Calculated properties

formula & space group & system & functional & remark & theoretical E_gap [eV] & experiment \\
\hline
BaPbSn2S4 & C2/m & - & LDA & - & 0.69 & - \\
ScTaH2 & Pmmm & - & GGA-PBE & - & 0.00 & - \\
HfTi3N4 & C2/m & +1.5% (001) biaxial strain & r²SCAN & - & 0.00 & - \\
InAuN2 & R-3m & - & r²SCAN & - & 0.00 & - \\
PtNiSi & I-4m2 & using the PtPdSi cell parameters & rSCAN & - & 0.00 & unstrained PtNiSi (P-62m): band gap = 0 eV (metallic, no gap) \\
HfSSe & P-3m1 & - & HSE & - & 0.82 & - \\
K2BrI & P4/mmm & - & WC & - & 3.03 & - \\
HfSnO4 & Cmmm & -2% strain applied along the [010] axis & rSCAN & - & 3.07 & - \\
Y3Pt2Ga9 & Immm & - & GGA-PBE & - & 0.00 & - \\
ZrSnSe4 & P3m1 & pressure: 1.5 GPa & GGA-PBE & doubtful: the gap is so narrow that the bands may be crossed or inverted & 0.13 & - \\
ZrAsBr & - & 2D sheet & HSE & - & 2.53 & - \\
CuBeAs & P63/mmc & - & revPBE & - & 0.00 & - \\
K2BiAsSnS6 & P3 & - & HSE06@PBE & - & 1.87 & - \\
MgCdZn2S4 & Pm & -1.5% (001) biaxial strain & GGA-PBE & - & 1.91 & - \\
SnGe3SSe3 & Pmm2 & - & LDA & - & 0.00 & - \\
MnFe2Pd3 & P4/mmm & applied [001]–[100] shear of +4.5% & GGA-PBEsol & - & 0.00 & - \\